{"formula": "La2C3", "sg": "I-43d", "case": "uniaxial [111] strain of -1.5%", "xc": "MACE-MPA-0 (machine-learned potential)", "average volume per atom [A^3/atom]": 17, "measured": "unstrained La2C3 (I-43d): volume 17.14 Å³/atom (diffraction)"}
{"formula": "TaVC2", "sg": "P-6m2", "case": "P = 3 GPa", "xc": "GGA-PBE", "average volume per atom [A^3/atom]": 10}
{"formula": "antifluorite Mg2Ge", "sg": "Fm-3m", "xc": "optB88-vdW", "average volume per atom [A^3/atom]": 22}
{"formula": "Cs2Zn3N2Te", "sg": "P6/mmm", "xc": "SevenNet-l3i5 (machine-learned potential)", "average volume per atom [A^3/atom]": 29}